Relaxed structures from a DFT study of Br on Se's site in InSe (R3m)

They can include metastable forms and reference structures, such as a clean host or a free molecule. Learned potentials proposed many of the starting structures, and made any amorphous part.

A periodic cell (BrIn24Se23, charge -1), relaxed in r2SCAN+rVV10:
48
Lattice="-8.0384 2.3205 -8.4174 -2.0096 -8.1217 -8.4174 -10.048 1.1602 8.4174" pbc="T T T"
In -10.001 -5.807 -14.127
Se -9.995 -3.497 -12.832
Se -12.069 -2.24 -9.844
Se -6.064 -5.778 -9.687
Se -8.092 -2.388 -9.692
Br -10.077 -5.773 -9.568
In -16.176 -4.693 -8.595
In -10.132 -1.186 -8.461
In -6.07 -1.179 -8.467
In -7.987 -4.609 -8.301
In -13.13 -4.02 -7.992
In -15.952 -4.671 -5.818
In -13.955 -1.276 -5.79
In -11.689 -4.798 -5.717
In -3.959 -4.631 -5.673
In -10.058 -1.185 -5.669
In -6.022 -1.142 -5.686
In -12.037 2.289 -5.626
In -8.019 -4.707 -5.509
Se -13.985 -5.794 -4.457
Se -16.016 -2.361 -4.523
Se -5.974 1.187 -4.46
Se -5.913 -5.822 -4.371
Se -12.004 -2.374 -4.393
Se -8.015 -2.311 -4.393
Se -3.992 -2.295 -4.44
Se -13.983 1.042 -4.373
Se -9.978 1.155 -4.412
Se -9.809 -5.977 -4.084
Se -16.215 2.25 -1.396
Se -12.12 2.3 -1.437
Se -12.086 -4.632 -1.345
Se -8.068 -4.589 -1.332
Se -14.101 -1.177 -1.321
Se -2.073 -1.151 -1.299
Se -10.037 -1.102 -1.296
Se -6.088 -0.999 -1.346
In -10.082 -3.458 -0.076
In -6.021 -3.367 -0.143
In -12.1 0.071 -0.085
In -14.066 -3.471 -0.036
In -4.051 0.018 0
In -8.071 -0.053 0.104
In -10.012 -3.509 2.7
In -12.03 0.04 2.702
In -7.954 -0.036 2.898
Se -10.056 -1.207 3.993
In -10.096 1.16 8.348
